crystal & space group & system & measured & functional & average volume per atom [Å³ per atom] \\
\hline
Zr₂TiN₃ (zirconium titanium nitride) & P3̄m1, #164 & - & - & WC & 11.1 \\
intermetallic MgAgSn & F4̄3m, #216 & - & - & DFT (LDA) & 21.5 \\
rock-salt LaS & Fm-3m & at 1.5 GPa & LaS (Fm-3m) at ambient pressure: volume 24.24 Å³/atom (diffraction) & PBE+D3 & 24.3 \\
WP (tungsten phosphide) & P6̄m2, #187 & - & WP (Pnma): volume 14.39 Å³/atom (diffraction) & DFT (LDA) & 14.0 \\
CSi & P3m1, #156 & at a pressure of 7.5 GPa & CSi (R3m) at ambient pressure: volume 10.36 Å³/atom (diffraction) & PET-MAD-S 1.6 (machine-learned potential) & 10.0 \\
Hf4CN3 & Pm-3m & - & - & DFT (PBEsol) & 11.6 \\
fcc Pd & - & - & volume 14.71 Å³/atom (diffraction) & DFT (PBEsol) & 14.6 \\
BrKO₃ & R3m, #160 & - & volume 16.95 Å³/atom (diffraction) & DFT (PBE) & 18.8 \\
NaCl-type MgTe & - & - & MgTe (P63mc): volume 33.00 Å³/atom (diffraction) & DFT (PBE) & 26.7 \\
antifluorite Li₂S & Fm3̄m, #225 & - & volume 15.62 Å³/atom (diffraction) & DFT (PBE) & 15.5 \\
intermetallic WMo₂Ru & Fm3̄m, #225 & - & - & DFT (r2SCAN) & 15.3 \\
fluorite-type F₂Sr & - & - & volume 16.26 Å³/atom (diffraction) & PBE+D3 & 16.8 \\